formula	space group	system	experiment	functional	remark	result
copper tin oxide CuSn5O6	P4mm	Ga_{Sn} (site 3 of 5), 20% Ga doping	-	rev-vdW-DF2	-	density of states within about 0.4 eV of the Fermi energy 0.131 states/eV per atom
ordered Zr0.5Ti0.5O2	P2_1/m	-	ZrTiO4 (alloy, Pbcn): formation enthalpy = -2024 kJ/mol (298.15 K, oxide-melt solution calorimetry)	PBEsol	-	ΔH_f -3.3 eV per atom
zirconium titanium nitride Zr2TiN3	P-3m1	(10-10) facet, 5.5-Å-thick slab	-	PBEsol	-	density of states within about 0.2 eV of the Fermi energy 0.593 states/eV per atom
sodium bismuth oxide Na3BiO4	I-42m	(100) facet, 10.5-Å-thick slab	-	MACE-MPA-0 (machine-learned potential)	-	E_surf 0.6 J m⁻²
BaNCSCl (010)	P2_1/m	4.6-Å-thick slab	-	LAK	-	electron affinity 2.1 eV
ordered ZnSnSb0.25P1.75	P1	-	-	MACE-MPA-0+D3(BJ) (machine-learned potential)	-	S-wave velocity of the polycrystalline material 2.523 km/s; Debye temperature derived from elastic moduli 293.7 K
Hf3SiO8	Cmmm	(100) surface, 9.9 Å film	-	PBEsol	-	electron affinity 4.6 eV
zinc tin antimonide (ZnSnSb2)	I-42d	(110) facet, 4.4-Å-thick slab	-	HSEsol	-	ionization energy 5.2 eV
barium cobalt arsenide BaCo2As2	I4/mmm	(101) facet, 3.7-Å-thick slab	-	r2SCAN	-	density of states within about 0.2 eV of the Fermi energy 0.645 states/eV per atom; spin polarization near E_F -20.79 %; maximum atom-resolved spin moment 1.436 μB
ordered W0.5Mo0.5GeSi	P4mm	-	-	PET-OMAD-S (machine-learned potential)	-	bulk modulus B_0 193 GPa
beryllium cadmium oxide Be5CdO6	Cm	neutral V_{O} (site 5 of 6), supercell size: 36 atoms	-	LDA	-	theoretical width of the largest electronic gap close to E_F 2.711 eV; theoretical highest occupied to lowest unoccupied eigenvalue gap 2.711 eV
Ru5Ni	Pmn21	-	-	PBE	-	ΔH_f 0.1 eV per atom
TiSiN2O	Cc	(010) surface, 11.6 Å film	-	HSEsol	-	electron affinity 2.9 eV
cubic strontium stannate	-	-	-	PBEsol	-	electron effective mass m* 0.20 mₑ
indium gallium aluminum phosphide InGa4AlP6	P3m1	Fe_{Ga} (site 1 of 4), on 1 of 12 sublattice sites	-	PBEsol	doubtful: the moment doesn't fit the electron count, so bands are partly filled on this k-mesh	M_tot per cell 4 μB; maximum atom-resolved spin moment 2.851 μB
ordered CdS0.5Se0.5 (11-20)	P3m1	4.3-Å-thick slab	-	PBE	-	theoretical minimum direct band gap 2.236 eV
ordered Sc0.5Ga0.25Al0.25N	R3m	neutral Sc_{Ga}, 32-atom supercell, referenced to the pure elements	-	PBE	-	E_form -3.7 eV
AgCu2Sn intermetallic	Pmm2	-	-	PBEsol	-	ΔH_f 0.0 eV per atom
ZrTiCN (110)	P4/mmm	11.2-Å-thick slab	-	r2SCAN	-	density of states within about 0.2 eV of the Fermi energy 0.354 states/eV per atom
strontium cadmium zinc arsenide SrCdZnAs2	P3m1	neutral As_{Cd}, 45-atom supercell, referenced to the pure elements	-	r2SCAN	doubtful: it includes the strain energy of another functional's geometry	E_form 2.3 eV
lanthanum hafnium zirconium oxide La2HfZrO7	Imma	-	-	MACE-MPA-0 (machine-learned potential)	-	bulk modulus B_0 167 GPa
Ru2Rh3CoAl6 intermetallic	Pmmm	Fe_{Rh} (8-fold site), 16.7% Fe doping	-	PBE	-	density of states within about 0.4 eV of the Fermi energy 0.416 states/eV per atom; spin polarization near E_F -29.19 %; M_tot per cell 1.867 μB; maximum atom-resolved spin moment 1.673 μB
potassium monofluorophosphate (K2PO3F)	Pnma	-	volume = 16.29 Å³/atom (diffraction)	r2SCAN	-	volume 16 Å³/atom
Si2CN4 (100)	Aea2	13.8-Å-thick slab	-	PBEsol	-	E_surf 1.3 J m⁻²
ordered Ga0.75Al0.25As0.5P0.5 (010)	Cm	9.8-Å-thick slab	-	r²SCAN+D3(BJ)-ATM	-	electron affinity 4.3 eV
Ag3Ca3AsP2	P-62m	-	-	LDA	-	ΔH_f -0.9 eV per atom
Nb4SiCN2	I4/mmm	-	-	r2SCAN	-	density of states within about 0.4 eV of the Fermi energy 0.505 states/eV per atom
orthorhombic germanium selenide	-	two-dimensional crystal, 3L	GeSe (Pnma): smallest direct gap = 1.52 eV (nanostructure, 4 layers, diffuse reflectance)	optB88-vdW	-	theoretical minimum direct band gap 0.951 eV
ordered Sn0.5Ge0.5Se2	P2/m	two-dimensional crystal, 1-layer	-	PBE+D3(BJ)	-	theoretical energy gap 0.2 eV
In3P2Sb (100)	I-4m2	6.6-Å-thick slab	-	PBE	-	theoretical energy gap 0.2 eV
lead tin sulfide PbSnS2	R-3m	(10-10) facet, 7.3-Å-thick slab	bulk PbSnS2 (Pnma): optical gap = 1.05 eV	PBE	-	theoretical energy gap 0.8 eV
Bi4Sb2STe8	P-1	Mg substituting for Bi (next to 2 S and 4 Te), 1 in 8	-	MACE-MPA-0 (machine-learned potential)	doubtful: it includes the strain energy of another functional's geometry	ΔE_sub -1.1 eV